{"formula": "Al2LaBaO6", "sg": "Fm-3m", "xc": "HSE", "remark": "without LO-TO splitting", "highest phonon wavenumber at q = 0 (without LO–TO splitting) [1/cm]": 717}
{"formula": "NiRh5", "sg": "P4/mmm", "case": "4 GPa", "xc": "MACE-MPA-0 (machine-learned potential)", "remark": "without LO-TO splitting", "highest phonon wavenumber at q = 0 (without LO–TO splitting) [1/cm]": 232}
{"formula": "tetradymite-type Bi2Se2Te", "xc": "PET-OMat-S+D3(BJ) (machine-learned potential)", "remark": "without LO-TO splitting", "highest phonon wavenumber at q = 0 (without LO–TO splitting) [1/cm]": 164, "experimental value": "highest zone-centre phonon 159 cm⁻¹ (rhombohedral tetradymite-type, 300 K, polarised micro-Raman)"}
{"formula": "SnMg3CaN4", "sg": "Cm", "xc": "GGA-PBEsol", "remark": "without LO-TO splitting", "highest phonon wavenumber at q = 0 (without LO–TO splitting) [1/cm]": 695}
{"formula": "Ni3Ge", "sg": "I4/mmm", "xc": "GGA-PBEsol", "remark": "without LO-TO splitting", "highest phonon wavenumber at q = 0 (without LO–TO splitting) [1/cm]": 290}
{"formula": "PdZr2Sb3", "sg": "P-4m2", "case": "ε_biax = -1.5% in the (001) plane", "xc": "GGA-PBEsol", "remark": "without LO-TO splitting", "highest phonon wavenumber at q = 0 (without LO–TO splitting) [1/cm]": 202}
{"formula": "PbSnIn2", "sg": "I-4m2", "case": "under uniaxial strain of -1% in the [010] direction", "xc": "PET-OMAD-S (machine-learned potential)", "remark": "doubtful: it relaxed to a cell whose proportions differ from the given one's by over 8%; without LO-TO splitting", "highest phonon wavenumber at q = 0 (without LO–TO splitting) [1/cm]": 92}
{"formula": "CuCNTe", "sg": "P63mc", "xc": "vdW-DF2", "remark": "without LO-TO splitting", "highest phonon wavenumber at q = 0 (without LO–TO splitting) [1/cm]": 2131}
{"formula": "B-tantalum pentoxide", "sg": "C2/c", "xc": "r²SCAN", "remark": "without LO-TO splitting", "highest phonon wavenumber at q = 0 (without LO–TO splitting) [1/cm]": 959}
{"formula": "HgPb3Se2Te2", "sg": "R3m", "xc": "HSE", "remark": "without LO-TO splitting", "highest phonon wavenumber at q = 0 (without LO–TO splitting) [1/cm]": 142}
{"formula": "L12 TaCo3", "sg": "Pm-3m", "case": "+1.5% biaxial strain in the (001) plane", "xc": "HSE", "remark": "without LO-TO splitting", "highest phonon wavenumber at q = 0 (without LO–TO splitting) [1/cm]": 306}
{"formula": "AlMoNb2C2", "sg": "P63mc", "xc": "PET-OMAD-S (machine-learned potential)", "remark": "without LO-TO splitting", "highest phonon wavenumber at q = 0 (without LO–TO splitting) [1/cm]": 638}
{"formula": "PtRu4Hf", "sg": "F-43m", "case": "constrained to the HfCo4Pt lattice", "xc": "SevenNet-l3i5 (machine-learned potential)", "remark": "without LO-TO splitting", "highest phonon wavenumber at q = 0 (without LO–TO splitting) [1/cm]": 354}
{"formula": "gahnite (zinc aluminate)", "case": "ε_biax = -2% in the (110) plane", "xc": "r²SCAN", "remark": "without LO-TO splitting", "highest phonon wavenumber at q = 0 (without LO–TO splitting) [1/cm]": 806, "experimental value": "unstrained ZnAl2O4 (Fd-3m): highest zone-centre phonon 758 cm⁻¹ (single crystal, Raman)"}
{"formula": "ordered Sc0.5Al0.5N", "sg": "C2/m", "xc": "r²SCAN", "remark": "without LO-TO splitting", "highest phonon wavenumber at q = 0 (without LO–TO splitting) [1/cm]": 721}
{"formula": "SnInTi6", "sg": "Pm-3", "xc": "GGA-PBEsol", "remark": "without LO-TO splitting", "highest phonon wavenumber at q = 0 (without LO–TO splitting) [1/cm]": 315}
{"formula": "ZnIrSr2", "sg": "R3m", "xc": "GGA-PBEsol", "remark": "without LO-TO splitting", "highest phonon wavenumber at q = 0 (without LO–TO splitting) [1/cm]": 215}
{"formula": "LuSbO4", "sg": "I41/a", "case": "constrained to the LaSbO4 lattice", "xc": "HISS", "remark": "without LO-TO splitting", "highest phonon wavenumber at q = 0 (without LO–TO splitting) [1/cm]": 708}
{"formula": "CaClI", "sg": "C2/m", "xc": "HSE06+D3", "remark": "without LO-TO splitting", "highest phonon wavenumber at q = 0 (without LO–TO splitting) [1/cm]": 239}
{"formula": "HfZrSe2Te2", "sg": "P2/m", "xc": "rev-vdW-DF2", "remark": "without LO-TO splitting", "highest phonon wavenumber at q = 0 (without LO–TO splitting) [1/cm]": 222}
{"formula": "Zn3Cd4S6Se", "sg": "R3m", "xc": "Stillinger-Weber (force field)", "remark": "without LO-TO splitting", "highest phonon wavenumber at q = 0 (without LO–TO splitting) [1/cm]": 445}
{"formula": "MoGeO2", "sg": "R-3m", "case": "under uniaxial strain of -1% in the [11-20] direction", "xc": "GGA-PBEsol", "remark": "without LO-TO splitting", "highest phonon wavenumber at q = 0 (without LO–TO splitting) [1/cm]": 597}
{"formula": "Ag2PtNiO4", "sg": "P2/m", "case": "under uniaxial strain of +1.5% in the [010] direction", "xc": "PET-OMat-S (machine-learned potential)", "remark": "without LO-TO splitting", "highest phonon wavenumber at q = 0 (without LO–TO splitting) [1/cm]": 612}
{"formula": "ScK2Cl5", "sg": "P4/mmm", "xc": "WC", "remark": "without LO-TO splitting", "highest phonon wavenumber at q = 0 (without LO–TO splitting) [1/cm]": 338}
{"formula": "In3Au2Sb", "sg": "P-4m2", "xc": "GGA-PBEsol", "remark": "without LO-TO splitting", "highest phonon wavenumber at q = 0 (without LO–TO splitting) [1/cm]": 142}
{"formula": "SnCd4Te5", "sg": "I4/mmm", "xc": "r²SCAN", "remark": "without LO-TO splitting", "highest phonon wavenumber at q = 0 (without LO–TO splitting) [1/cm]": 124}
{"formula": "vacancy-ordered double perovskite rubidium hexachlorostannate", "sg": "Fm-3m", "case": "under uniaxial strain of +1% in the [001] direction", "xc": "r²SCAN", "remark": "without LO-TO splitting", "highest phonon wavenumber at q = 0 (without LO–TO splitting) [1/cm]": 308, "experimental value": "Rb2SnCl6 (Fm-3m): highest zone-centre phonon 318 cm⁻¹ (at room temperature, by Raman spectroscopy, on small crystals)"}
{"formula": "Br3F", "sg": "Cmc21", "xc": "rVV10", "remark": "without LO-TO splitting", "highest phonon wavenumber at q = 0 (without LO–TO splitting) [1/cm]": 377}
{"formula": "GaInPAs", "sg": "P3m1", "case": "ε_biax = -0.8% in the (10-10) plane", "xc": "GFN1-xTB (tight binding)", "remark": "without LO-TO splitting", "highest phonon wavenumber at q = 0 (without LO–TO splitting) [1/cm]": 385}
{"formula": "Ga3IrSr", "sg": "I4mm", "xc": "HSE", "remark": "without LO-TO splitting", "highest phonon wavenumber at q = 0 (without LO–TO splitting) [1/cm]": 220}
{"formula": "Sb4O2S2TeSe", "sg": "Cm", "xc": "r2SCAN+D3(BJ)", "remark": "without LO-TO splitting", "highest phonon wavenumber at q = 0 (without LO–TO splitting) [1/cm]": 594}
{"formula": "EuAgTeF", "sg": "P4/nmm", "case": "on the lattice of EuAgSeF", "xc": "SevenNet-0 (machine-learned potential)", "remark": "without LO-TO splitting", "highest phonon wavenumber at q = 0 (without LO–TO splitting) [1/cm]": 269}